DFT results

## hexagonal Cu2GeO3 [No. 194]
HSE results
theoretical band-gap energy: 2.9 eV

## RbKBeSiSe4 [F222]
HSE results
theoretical band-gap energy: 3.6 eV

## tetragonal Al6As4Se4Zn [No. 121]
G0W0 with spin-orbit coupling results
theoretical band-gap energy: 2.9 eV

## monoclinic FeGe16O48PSi6 [No. 5]
HSE results
theoretical band-gap energy: 4.7 eV

## tetragonal BaLa3Sb2Te2 [No. 123]
r2SCAN+rVV10 results
theoretical band-gap energy: 0.0 eV

## CuZnGa2Si3BN8 [Pc]
DD-RSH-CAM with spin-orbit coupling results
theoretical band-gap energy: 4.5 eV

## double perovskite Ba2CaO6W [No. 225]
HSE results
theoretical band-gap energy: 4.3 eV
measured: Ba2CaO6W (I4/m): optical gap = 3.6 eV (at room temperature, from the onset of optical absorption)

## cubic Co16Ge7Zr6 [No. 225]
r²SCAN results
theoretical band-gap energy: 0.0 eV